Calculated properties

- MgZr2N (R-3m), pH: 7: a Pourbaix diagram (r2SCAN, with tabulated energies of ions and oxides) Pourbaix decomposition energy at pH 7 and 1.23 V 6.37 eV atom⁻¹, dissolved plus gaseous atom fraction on an O- and H-free basis (pH = 7, E = 1.23 V) 50 %, volume of O-bearing solid corrosion products normalized to the volume of material consumed (pH 7, 1.23 V) 1.0
- Sr2Ga2O5 (Pbca, orthorhombic): r2SCAN+U ΔSCF, scaled to measurement estimated energy of the first Ce³⁺ 4f–5d absorption band 3.16 eV
- Tb2GeCl2 (P-3m1, trigonal): HSE06 (remark: 4f levels left out) calculated band gap 0.4 eV
- SmPtSn (Pnma, orthorhombic): r2SCAN heat of formation -1.2 eV atom⁻¹
- MnCr2O8 (P-3, trigonal): r2SCAN+rVV10 (remark: the magnetic order is undecided) total magnetic moment per atom 0.3 Bohr magnetons per atom
- K2CuP (Cmcm, orthorhombic): r2SCAN+rVV10 heat of formation -0.4 eV atom⁻¹
- Sn(SeO3)2 (Pa-3, cubic), non-spin-polarized: r2SCAN average volume per atom 15 Å³/atom
- Cs2AgNbSe4 (Fddd): r2SCAN+rVV10 average volume per atom 34 Å³/atom [measured: volume 34.89 Å³/atom (diffraction)]
- W7TeO24 (P1, triclinic): r2SCAN total magnetic moment per atom 0.0 Bohr magnetons per atom
- Co14Cu (P42/mnm, tetragonal): r2SCAN incompressibility 208 GPa
- PdHfTe2 (Pmna, orthorhombic): r2SCAN+rVV10 total magnetic moment per atom 0.0 Bohr magnetons per atom
- Y3Fe2Ru4 (P-1): r2SCAN+rVV10 mass per unit volume 8.39 g cm⁻³, energy above the lowest-energy combination of other phases 0 meV atom⁻¹, E_coh 5.76 eV atom⁻¹, electronic DOS g(EF) 0.82 per eV per atom
- Mg2Pt3In (Cmmm): r2SCAN+rVV10 average volume per atom 16 Å³/atom
- KMo3Se3 (P63/m, hexagonal), (21-30) surface: r2SCAN work function Φ 3.7 eV
- ScPd2In2 (P-3m1): r2SCAN shear modulus G 44 GPa, tensile modulus 117 GPa
- Mn3CoSi4 (R3, rhombohedral), double counting: fixed, kelvin: 600: r2SCAN+DMFT at 600 K with a fixed double counting magnetic-ion character at the poorer band edge in DMFT, set to 0 if gapless or if a wide band determines the gap 0.00 %